Simulation summary

At the hybrid DFT (HSE06) level, dolomite-type MgCdC2O6 (#148) shows a computed smallest direct gap of 6.592 eV.
According to GFN1-xTB (tight binding), zinc-blende gallium arsenide (#216) (uniaxially strained by +4.5% along [110]) has a lowest optical phonon at the zone centre (negative if imaginary) of 192.5 cm⁻¹.
At the DFT-PBE level, CdI2-type titanium ditelluride shows a density of 6.048 g/cm³, a mean distance to the nearest neighbour of 2.777 Å, a lattice constant a of 3.764 Å and a mean distance from the Ti site to its 6 nearest neighbours of 2.777 Å. As measured, TiTe2 (P-3m1) has a density of 6.34 g/cm³ (hexagonal) and a = 3.77, c = 6.49 Å (hexagonal).
According to DFT-PBEsol, Ga3Al4P2As5 (Cm) has a shortest distance from As to its first shell of neighbours of 2.442 Å and a longest distance from As to its first shell of neighbours of 2.461 Å.
According to DFT-PBEsol, YAl2GaN4 (#139) has a hole mass (harmonic mean over directions) of 0.431 m_e.
At the DFT (LDA) level, ordered Mg0.5Zn0.5Cl2 (#12) ((100) in-plane biaxial strain of +1.2%) shows a mean electron mass of 0.40 electron masses.
According to DFT-PBE, 4H-silicon carbide (#186) ((0001) in-plane biaxial strain of -3.6%) has a hole mass (harmonic mean over directions) of 0.751 m_e. When unstrained SiC (4H, P63mc) is measured, the hole mass is 1 m_e (density-of-states).
According to PET-OMat-S (machine-learned potential), ZrTi2N3 (#12) (ordered C2/m structure) has a shear modulus (Hill average) of 135.0 GPa, a Young's modulus (Hill average) of 342.6 GPa, a highest zone-centre vibration of the computed cell of 574.4 cm⁻¹, an energy relative to the Immm order of -2.452 meV/atom, a Poisson's ratio (Hill average) of 0.269 and a longitudinal speed of sound in a polycrystal of 8.415 km/s.
At the rigid-ion Morse (force field) level, anatase-type zirconia shows a volume of 14.2 Å³ per atom. Experimentally, ZrO2 (P21/c) has a volume of 11.70 Å³/atom (diffraction).
At the rev-vdW-DF2 level, SnZnO2 (#129) shows a volume of 17.1 Å³ per atom.
According to DFT-PBE, Pd3Cu3Sn2 (R3m) has an energy of formation of -0.25 eV per atom.
According to PBE+U, Mn3CoAg3O8 (#2) has a volume of 13.2 Å³ per atom.